Formula  Symmetry  System  Functional  Result  expt.
TiTa3C4  Pm-3m, cubic  -  DFT (r2SCAN)  shear modulus μ 235 GPa; modulus of elasticity in tension 568 GPa  -
NaC6H3O4N2·2H2O  P-1, triclinic  (021) slab  DFT (r2SCAN)  γ_surf 0.17 J m-2  -
Sr3Y2O6  I4/mmm  -  diffusion Monte Carlo on cohesion (with LDA's fixed nodes, against r2SCAN)  change in cohesive energy on going from DFT to diffusion QMC -0.07 eV per atom  -
WOsBe  Ima2, orthorhombic  -  r2SCAN, at 300 K with vibrations  equilibrium volume at 300 K (r2SCAN + phonons) 12.37 Å³ per atom  -
SnTe  Cmcm, orthorhombic  -  hybrid DFT (HSE06)  calculated bandgap energy 0.21 eV  SnTe (NaCl type, Fm-3m): band gap = 0.18 eV (at L)
alpha-NbO2  I41/a  -  DFT (r2SCAN)  ΔEf -2.79 eV per atom  formation enthalpy = -796 kJ/mol, or -2.75 eV/atom (298 K, thermochemical tables)
Fe6Ga  C2/m, monoclinic  (100) slab  DFT (r2SCAN)  γ_surf 2.31 J m-2  -
Rb3Te2S  P-62m, hexagonal  -  hybrid DFT (HSE06)  calculated smallest direct gap 1.74 eV  -
Mg2BN2Cl  C2/c, monoclinic  -  DFT (r2SCAN)  bulk modulus K 74 GPa  -
Heusler Pd2MnAl  Fm-3m  -  DFT (r2SCAN)  ΔEf -0.72 eV per atom  -
spinel ZnAl2S4  -  -  derived from r2SCAN and from AFQMC on cohesion (with the RPA's size correction)  volumetric cohesive energy from auxiliary-field quantum Monte Carlo 0.2349 eV/Å³  -
Ca4O(PO4)2  P21, monoclinic  -  hybrid DFT (HSE06)  calculated bandgap energy 6.19 eV  -